First-principles data

Compound, Space group, Case, Method, Remark, Result, lab value
cubic zirconium nitride, -, "(001) surface, 13.8 Å film", DFT (LDA), -, DOS near EF (about ±0.2 eV) 0.294 states/eV per atom, -
AlPb, C2/m, "(100) surface, 5.3 Å film", DFT-PBE, -, DOS near EF (about ±0.2 eV) 0.562 states/eV per atom, -
molybdenum monocarbide, P6₃/mmc, "(10-10) surface, 5.0 Å film", DFT-PBE, -, DOS near EF (about ±0.2 eV) 0.735 states/eV per atom, -
WMo₂, Fmmm, -, DFT (LDA), -, DOS near EF (about ±0.2 eV) 0.578 states/eV per atom; avg. Fermi velocity vF 7.423 10⁵ m/s, -
FeNiP₄, P2/m, "(110) surface, 5.0 Å film", DFT-r2SCAN, doubtful, DOS near EF (about ±0.2 eV) 0.349 states/eV per atom, -
1T-PtSSe, -, "2D sheet, 5 layers", DFT-PBE, -, DOS near EF (about ±0.2 eV) 0.168 states/eV per atom, -
Heusler TiFe₂Sn, -, "(110) surface, 8.4 Å film", DFT-r2SCAN, doubtful, DOS near EF (about ±0.2 eV) 0.841 states/eV per atom, -
VS2, P-3m1, "sheet, 3 layers", DFT (LDA), -, DOS near EF (about ±0.2 eV) 0.680 states/eV per atom, -
gallium selenide, P6₃/mmc, "(10-10) surface, 9.8 Å film", DFT-PBE, -, DOS near EF (about ±0.2 eV) 0.295 states/eV per atom, -
In2GaNSb2, I-4m2, -, PBE+D3, -, DOS near EF (about ±0.2 eV) 0.338 states/eV per atom, -
Hf₃ZrTi₂N₆, C2/m, "(100) surface, 9.4 Å film", DFT-r2SCAN, -, DOS near EF (about ±0.2 eV) 0.392 states/eV per atom, -
NbW₂S₃Se₃, Cm, "2D sheet, 2 layers", DFT (LDA), -, DOS near EF (about ±0.2 eV) 0.399 states/eV per atom, -
hafnium nitride, P6₃/mmc, "(10-10) surface, 8.2 Å film", DFT-PBEsol, -, DOS near EF (about ±0.2 eV) 0.333 states/eV per atom, -
CoAgCu, I4mm, -, SCAN, -, DOS near EF (about ±0.2 eV) 0.680 states/eV per atom; avg. Fermi velocity vF 3.747 10⁵ m/s; DOS spin polarization near EF -61.79 %; maximum spin magnetic moment on a single atom 1.887 μB, -
CoSn2, I4/mcm, "(101) surface, 4.1 Å film", DFT-r2SCAN, -, DOS near EF (about ±0.2 eV) 0.919 states/eV per atom, -
ditantalum silicide, -, "thin film exposing the (101) face, about 10 Å thick, with Pb for the outermost Si", DFT (LDA), -, DOS near EF (about ±0.2 eV) 0.750 states/eV per atom, -
fcc gold, -, "(001) surface, 10.3 Å film", DFT-PBE, -, DOS near EF (about ±0.2 eV) 0.272 states/eV per atom, -
anatase iridium oxide, -, -, DFT-r2SCAN, -, DOS near EF (about ±0.2 eV) 0.580 states/eV per atom, -
MoGeSi, I4mm, "(110) surface, 11.6 Å film", DFT-r2SCAN, -, DOS near EF (about ±0.2 eV) 0.436 states/eV per atom, -
L21 TiCo₂Sn, -, "(110) surface, 6.5 Å film", DFT-PBE, -, DOS near EF (about ±0.2 eV) 0.648 states/eV per atom; DOS spin polarization near EF 2.37 %; maximum spin magnetic moment on a single atom 0.491 μB, -
WGeSn, C2/m, "(100) surface, 13.0 Å film", DFT-r2SCAN, -, DOS near EF (about ±0.2 eV) 0.558 states/eV per atom, -
hcp iron, P6₃/mmc, "(0001) surface, 5.7 Å film", DFT-PBEsol, doubtful, DOS near EF (about ±0.2 eV) 1.204 states/eV per atom, -
VIr₃, Pm-3m, -, DFT-PBE, -, DOS near EF (about ±0.2 eV) 0.540 states/eV per atom; avg. Fermi velocity vF 4.784 10⁵ m/s, -
vanadium(III) oxychloride, Pmmn, -, rev-vdW-DF2, -, DOS near EF (about ±0.2 eV) 0.785 states/eV per atom; DOS spin polarization near EF 100 %; maximum spin magnetic moment on a single atom 1.869 μB, "ordered moment 1.3 μB (for V, roughly, at 2 K, by neutron diffraction, on a powder)"
CsCl-type iron monoaluminide, -, "(110) surface, 10.3 Å film", DFT-PBEsol, -, DOS near EF (about ±0.2 eV) 0.978 states/eV per atom; DOS spin polarization near EF -56.54 %; maximum spin magnetic moment on a single atom 1.849 μB, -
LiPt, P-6m2, "(11-20) surface, 5.5 Å film", DFT (LDA), doubtful, DOS near EF (about ±0.2 eV) 0.276 states/eV per atom, -
Pt2Ni, -, "(0001) film, about 13 Å thick ({111} on the underlying cubic axes), with Ir for the outermost Pt", DFT-PBE, -, DOS near EF (about ±0.2 eV) 1.479 states/eV per atom; DOS spin polarization near EF -11.18 %; maximum spin magnetic moment on a single atom 0.849 μB, -
α-zirconium monosilicide, Pnma, "(100) surface, 10.5 Å film", DFT-PBEsol, -, DOS near EF (about ±0.2 eV) 0.520 states/eV per atom, -
LaCu₂Sn₂, P4/nmm, "(100) surface, 9.0 Å film", DFT (LDA), -, DOS near EF (about ±0.2 eV) 0.551 states/eV per atom, -
TaSSe, P6₃mc, "2D sheet, 4 layers", optB86b-vdW, -, DOS near EF (about ±0.2 eV) 0.769 states/eV per atom, -
Cu₃Sn, P6₃/mmc, "(0001) surface, 8.6 Å film", DFT-PBE, -, DOS near EF (about ±0.2 eV) 0.283 states/eV per atom, -
anti-CdI2-type tantalum hemicarbide, -, "(10-10) surface, 10.8 Å film", DFT-PBE, -, DOS near EF (about ±0.2 eV) 0.704 states/eV per atom, -